Simulation summary

MnRu2PtNi4 (space group P4/mmm, No. 123) was studied in DFT-PBEsol, where its volume per atom equals 11.9 Å³/atom.
Within DFT (r2SCAN), Ba2Pd3Bi3 (space group Immm, No. 71) is found to have an electronic DOS in a window of about ±0.4 eV centered on the Fermi energy of 0.346 states/eV per atom.
Li2BaSnO4 (space group I-42m, No. 121) was studied in DFT-PBEsol, where its volume per atom equals 13.8 Å³/atom.
Within DFT-PBEsol, BaTl2O4 (space group Cmcm, No. 63) (+1.5% [001] uniaxial strain, lateral dimensions fixed) is found to have an electronic DOS in a window of about ±0.4 eV centered on the Fermi energy of 0.266 states/eV per atom, an E_strain of 1.653 meV atom⁻¹ and a uniaxial tensile stress (negative in compression) of 2.458 GPa.
LaFeO3 (space group R-3c, No. 167) (spiral order, spins rotating in 90° steps) was studied in DFT (LDA), where its electronic DOS in a window of about ±0.4 eV centered on the Fermi energy equals 0.655 states/eV per atom and its energy referenced to the calculation started from parallel spins equals 110.9 meV per Fe atom.
Ni4CoAl5 (space group P4/mmm, No. 123) was studied in DFT-PBEsol, where its volume per atom equals 11.6 Å³/atom.
CsLiTeBr4Cl2 (space group C2, No. 5) (under 8 GPa pressure) was studied in GW (G0W0@r2SCAN), where its calculated lowest direct bandgap equals 3.614 eV.
C34H42N6NiS4 (space group P-1, No. 2) was studied in r2SCAN+rVV10 (remark: doubtful: the cell isn't fully relaxed), where its volume per atom equals 10.0 Å³/atom. Experiment gives C34H42N6NiS4 (P-1) a volume of 10.96 Å³/atom (296 K, diffraction).
TaNb5W4Mo2 (space group I4mm, No. 107) was studied in DFT-PBEsol, where its electronic DOS in a window of about ±0.4 eV centered on the Fermi energy equals 0.705 states/eV per atom.
La4PbAsTe2 (space group P2/m, No. 10) was studied in DFT (LDA), where its electronic DOS in a window of about ±0.2 eV centered on the Fermi energy equals 0.347 states/eV per atom.
Within r2SCAN+SOC, ScB2N3 (space group P6_3/m, No. 176) (same cell size and shape as AlB2N3) is found to have a hole effective mass (harmonic mean over directions) of 1.745 m₀.
Within DFT (r2SCAN), Sr2PtAuAl12 (space group I4/mmm, No. 139) is found to have a B_0 of 79 GPa.
Within DFT-PBEsol, TaNiGa (space group F-43m) is found to have a formation enthalpy of -0.36 eV per atom.
Within PET-OMat-S (machine-learned potential), scheelite-type NdNbO4 is found to have a volume per atom of 13.9 Å³/atom. Measurements on it find a volume of 13.63 Å³/atom (diffraction).
Pd2SiGe2 (space group R3m, No. 160) was studied in PET-OMat-S (machine-learned potential), where its volume per atom equals 21.2 Å³/atom.
FeNi5 (space group P4/mmm, No. 123) was studied in DFT (LDA), where its electronic DOS in a window of about ±0.2 eV centered on the Fermi energy equals 1.371 states/eV per atom, its spin polarisation near the Fermi level equals -66.60 % and its maximum atom-resolved spin moment equals 2.375 μ_B.
Within hybrid DFT (HSE06), ZrO2 (space group Pca2_1, No. 29) ((010) in-plane biaxial strain of -1.5%) is found to have a d_max from O to its first coordination shell of 2.238 Å and a strain perpendicular to the (010) plane of 1.032 %.
Within RPA@PBEsol, MnNi5 (space group P-62m) (remark: doubtful: it includes the strain energy of another functional's geometry) is found to have a formation enthalpy of -0.03 eV per atom.
Within DFT-PBEsol, Cd3SeTe2 (space group P-3m1, No. 164) is found to have an electronic DOS in a window of about ±0.2 eV centered on the Fermi energy of 0.385 states/eV per atom.
Within DFT-PBEsol, Fe4PtNi (space group Cmmm, No. 65) ((001) in-plane biaxial strain of -1.6%) is found to have a calculated bandgap of 0.00 eV.
UPdZn4 (space group F-43m, No. 216) was studied in vdW-DF-cx, where its magnetization M equals 0.50 Bohr magnetons per atom.
Within DFT-PBEsol, CsTlIn2ICl3 (space group Pm, No. 6) (same cell size and shape as RbTlIn2ICl3) is found to have a calculated bandgap of 2.03 eV.
Sb2Sc2Se3Te3 (space group R3m, No. 160) was studied in r2SCAN+D3(BJ), where its formation enthalpy equals -0.97 eV per atom.
Within hybrid DFT (HSE06), Ti2CoIrGe2 (space group Pmc2_1, No. 26) is found to have a volume per atom of 14.3 Å³/atom.
CoAuSn (space group I4/mmm, No. 139) was studied in OFR2, where its electronic DOS in a window of about ±0.2 eV centered on the Fermi energy equals 0.775 states/eV per atom.
stannite-type Cu2CdSnTe4 (+3% [100] uniaxial strain, lateral dimensions fixed) was studied in r2SCAN0, where its calculated bandgap equals 1.31 eV.
Within DFT (r2SCAN), MgCo2B2 (space group I4/mmm, No. 139) (remark: without LO-TO splitting) is found to have an ω_max(Γ) of 579 cm⁻¹.
Within hybrid DFT (HSE06), KTlO (space group C2/m) (+1.6% uniaxial strain along [100], other dimensions held) is found to have a calculated lowest direct bandgap of 2.551 eV.
PdAgCu3 (space group C2/c) was studied in MACE-MPA-0 (machine-learned potential), where its shear modulus (VRH average) equals 39.17 GPa, its aggregate Young's modulus Y (VRH) equals 106.4 GPa, its Poisson's ratio (Hill) equals 0.358, its v_L (polycrystal) equals 4.287 km s⁻¹, its polycrystalline shear wave velocity equals 2.016 km s⁻¹ and its Debye characteristic temperature from elastic data equals 280.6 K.
In3Se4 (space group R-3m, No. 166) (-1.2% uniaxial deformation along [1-100]) was studied in HSE06+D3(BJ), where its calculated bandgap equals 0.00 eV. Experiment gives In3Se4 (phase not stated) an optical gap of 0.55 eV (approximate, self-doped n-type).
TaV2Nb2Si10 (space group I4/mmm) (at 7.5 GPa) was studied in DFT (r2SCAN), where its ΔV/V_0 equals -3.736 %.
TaNi3 (space group P6_3/mmc, No. 194) was studied in SevenNet-0 (machine-learned potential), where its formation enthalpy equals -0.39 eV per atom.